Calculated properties

RbNiO₂ (Pna2₁) by r2SCANh → heat of formation -1.3 eV atom⁻¹
CsFeCrO₄ (P31c) by PBE → calculated density 3.84 g/cm^3, formation energy ΔE_cp relative to the most competing phases 26 meV atom⁻¹, cohesive energy (E_coh) 4.93 eV atom⁻¹, D(E_F) 0.27 per eV per atom
CuNi₃O₄ (Cmmm) by r2SCAN → calculated electronic band gap 0.2 eV
CsCdSbTe₂S (Cmc2₁) by r2SCAN+rVV10 → calculated density 5.30 g/cm^3, formation energy ΔE_cp relative to the most competing phases 14 meV atom⁻¹, cohesive energy (E_coh) 2.85 eV atom⁻¹
HfTi2N2 (Immm) by r2SCAN → calculated density 8.16 g/cm^3, formation energy ΔE_cp relative to the most competing phases -29 meV atom⁻¹, cohesive energy (E_coh) 6.74 eV atom⁻¹, D(E_F) 0.40 per eV per atom
Rb₂PdF₆ (P6₃mc) by r2SCAN → average volume per atom 17 Å^3/atom [experiment: Rb2PdF6 (Fm-3m): volume = 17.48 Å³/atom (diffraction)]
Li₅V₂Mo₃O₁₀ (C2/m) by r2SCAN+U+rVV10 (remark: the magnetic order is undecided) → highest magnetic moment on any atom 1.67 Bohr magnetons, magnetisation μ_0M 0.06 T, lowest energy among non-FM spin configurations, referenced to FM -195 meV per magnetic atom
TiFe₂ (Fd3̄m), no spin by PBE → calculated electronic band gap 0.0 eV
Sc₂BC₂ (I4/mmm) by PBE → average volume per atom 12 Å^3/atom
Pr₅Fe₂B₆ (R3̄m) by PBE → heat of formation -0.4 eV atom⁻¹
RbBe₂CN₃ (Cmcm) by r2SCAN+rVV10 → average volume per atom 14 Å^3/atom
BiPtTeCl (Pca2₁) by HSE06 → calculated smallest valence-to-conduction band separation at the same k-point 0.96 eV
BiTi6S8 (P-6) by r2SCAN → highest magnetic moment on any atom 0.76 Bohr magnetons, magnetisation μ_0M 0.00 T, absolute DOS spin polarization at E_F 0.0 %, lowest energy among non-FM spin configurations, referenced to FM -112 meV per magnetic atom
MgMnCl₄ (Fdd2) by r2SCAN+U → calculated density 2.75 g/cm^3, formation energy ΔE_cp relative to the most competing phases 21 meV atom⁻¹
CaAl₂ThO₆ (Pmma) by HSE06 → heat of formation -3.4 eV atom⁻¹
BaPtH₆ (R3̄m) by PBE → magnetization M 0.0 Bohr magnetons per atom
TbInS₃ (Cmcm) by r2SCAN → average volume per atom 21 Å^3/atom
KMn₄AsSe₃ (Amm2) by r2SCAN+rVV10 → average volume per atom 26 Å^3/atom
Tl₃BS₃ (C2/c) by r2SCAN, on the structure from r2SCAN, of the electrons alone, at long wavelengths → r2SCAN refractive index 2.561, r2SCAN birefringence 0.099
La₅Ge₃P (P6₃/mcm) by r2SCAN → magnetization M 0.0 Bohr magnetons per atom
Ca₂Pt₃Ga (R3̄m) by r2SCAN → magnetization M 0.0 Bohr magnetons per atom
LuGeSe₃ (R3̄), gap: HSE06, wavelength: 589, thickness: 500 by r2SCAN+rVV10 → calculated E_P at the smallest direct gap 0.11 eV
CuBe2AlS4 (I-4) by PBE → calculated density 2.98 g/cm^3, formation energy ΔE_cp relative to the most competing phases 18 meV atom⁻¹, cohesive energy (E_coh) 4.26 eV atom⁻¹
Ba₂MnS₃ (C222₁) by a study of an altermagnet's splitting in HSE06 (with r2SCAN's k-mesh correction) (remark: from a coarse k-mesh) → average altermagnetic splitting ⟨ΔE⟩ from HSE06 0.020 eV
MnFe2B3 (P21/c) by r2SCAN → heat of formation -0.3 eV atom⁻¹
LiClO4·3H2O (P63mc) by evGW0 from r2SCAN → lowest direct quasiparticle bandgap at the evGW₀ level 10.23 eV
RhSbSe (P2₁3) by r2SCAN+D4 → calculated electronic band gap 0.9 eV
CaLa₃Sb₂Te₃ (P6₃/mcm) by PBE → calculated density 6.54 g/cm^3, formation energy ΔE_cp relative to the most competing phases 94 meV atom⁻¹, cohesive energy (E_coh) 4.39 eV atom⁻¹, D(E_F) 0.42 per eV per atom
Tl2FeSe2 (C2/m) by r2SCAN+rVV10 → calculated density 7.75 g/cm^3, formation energy ΔE_cp relative to the most competing phases 29 meV atom⁻¹, cohesive energy (E_coh) 3.40 eV atom⁻¹
LiBaSb (P6₃/mmc) by HSEsol → average volume per atom 31 Å^3/atom [experiment: volume = 31.22 Å³/atom (293 K, diffraction)]
CrAlSi (P3₂12), no spin by r2SCAN → shear modulus μ 117 GPa, E 288 GPa
LiBC₂ (Amm2) by r2SCAN+rVV10 → heat of formation -0.3 eV atom⁻¹